Benchmark for CuMoO4 (P-1)

Formation energy: expt.: -225 kcal/mol, or -1.63 eV/atom (formation enthalpy, 298 K); -226.6 kcal/mol, or -1.638 eV/atom (formation enthalpy) | calculated: DFT-r2SCAN -1.622 eV/atom; r2SCAN+U -1.527 eV/atom
Volume: expt.: 11.13 Å³/atom (diffraction) | calculated: r2SCAN+U 12.04 Å³/atom; DFT-r2SCAN 12.03 Å³/atom
Bulk modulus: expt.: 68 GPa (γ, third-order Birch-Murnaghan fit, B' = 3.1, high-pressure powder XRD); 62 GPa (γ, second-order Birch-Murnaghan fit, B' fixed at 4, high-pressure powder XRD) | calculated: DFT-r2SCAN 73.5 GPa